How well do first-principles methods describe NaYbS2 (R-3m)?

Volume
- calculated, DFT-r2SCAN: 21.86 Å³/atom
- calculated, revPBE: 23.4 Å³/atom
- calculated, DFT-HSE06: 22.03 Å³/atom
- calculated, PBE0: 22 Å³/atom
- calculated, r²SCANh: 21.84 Å³/atom
- calculated, LAK: 21.98 Å³/atom
- calculated, optB86b-vdW: 21.83 Å³/atom
- calculated, SevenNet-0+D3(BJ) (machine-learned potential): 21.92 Å³/atom
- calculated, PBE+D3: 21.34 Å³/atom
- calculated, vdW-DF2: 23.6 Å³/atom
- calculated, DFT-PBEsol: 21.26 Å³/atom
- calculated, DFT-PBE: 22.11 Å³/atom
- calculated, DFT (LDA): 20.52 Å³/atom
- calculated, B3LYP: 22.81 Å³/atom
- measured: 21.68 Å³/atom (293 K, diffraction)
- measured: 22.07 Å³/atom (diffraction)

Lattice constant c
- calculated, HSE06+D3: 19.22 Å
- calculated, rev-vdW-DF2: 19.69 Å
- calculated, DFT-PBE: 19.89 Å
- calculated, DFT-r2SCAN: 19.77 Å
- calculated, optB86b-vdW: 19.68 Å
- calculated, DFT-PBEsol: 19.69 Å
- calculated, revTPSS: 19.79 Å
- calculated, DFT (LDA): 19.34 Å
- calculated, r²SCANh: 19.64 Å
- calculated, PBE0: 19.82 Å
- calculated, revPBE: 20.2 Å
- calculated, DFT-HSE06: 19.83 Å
- calculated, vdW-DF3-opt2: 19.69 Å
- calculated, revPBE+D3: 19.28 Å
- measured: 19.91 Å (α-NaFeO2 type, X-ray diffraction)
- measured: 20 Å (diffraction)
- measured: 19.831 Å (rhombohedral alpha-NaFeO2 delafossite, hexagonal setting, X-ray diffraction)

Lattice constant a
- calculated, vdW-DF2: 4.045 Å
- calculated, r²SCAN+rVV10: 3.931 Å
- calculated, BEEF-vdW: 3.999 Å
- calculated, DFT-r2SCAN: 3.894 Å
- calculated, DFT-PBEsol: 3.89 Å
- calculated, DFT (LDA): 3.833 Å
- calculated, PBE0: 3.922 Å
- calculated, DFT-HSE06: 3.923 Å
- calculated, HSE06+D3: 3.86 Å
- calculated, revPBE: 4.006 Å
- calculated, AM05: 3.905 Å
- calculated, DFT-PBE: 3.914 Å
- calculated, B3LYP: 3.976 Å
- calculated, PBE+D3: 3.904 Å
- measured: 3.895 Å (rhombohedral alpha-NaFeO2 delafossite, hexagonal setting, X-ray diffraction)

Net moment
- calculated, r²SCAN+rVV10: 0 μB/atom
- calculated, revTPSS: 0.22 μB/atom
- calculated, DFT-r2SCAN: 0 μB/atom
- calculated, rVV10: 0.19 μB/atom
- calculated, vdW-DF2: 0.193 μB/atom
- measured: 0.4 μB (saturation moment per atom, in a saturating field, in the basal plane, high-field magnetization)

Band gap
- calculated, DFT-PBEsol: 0.00 eV
- calculated, r²SCAN+rVV10: 0.00 eV
- calculated, DFT-r2SCAN: 0.00 eV
- calculated, revPBE: 0.00 eV
- calculated, DFT-HSE06: 2.24 eV
- calculated, PBE0: 3.02 eV
- calculated, HSE06+D3: 2.33 eV
- calculated, DFT-PBE: 0.00 eV
- calculated, RPBE: 0.00 eV
- calculated, BEEF-vdW: 0.00 eV
- calculated, DFT (LDA): 0.00 eV
- calculated, rev-vdW-DF2: 0.00 eV
- calculated, vdW-DF-cx: 0.00 eV
- calculated, r²SCAN0: 3.95 eV
- measured: 2.7 eV (optical absorption)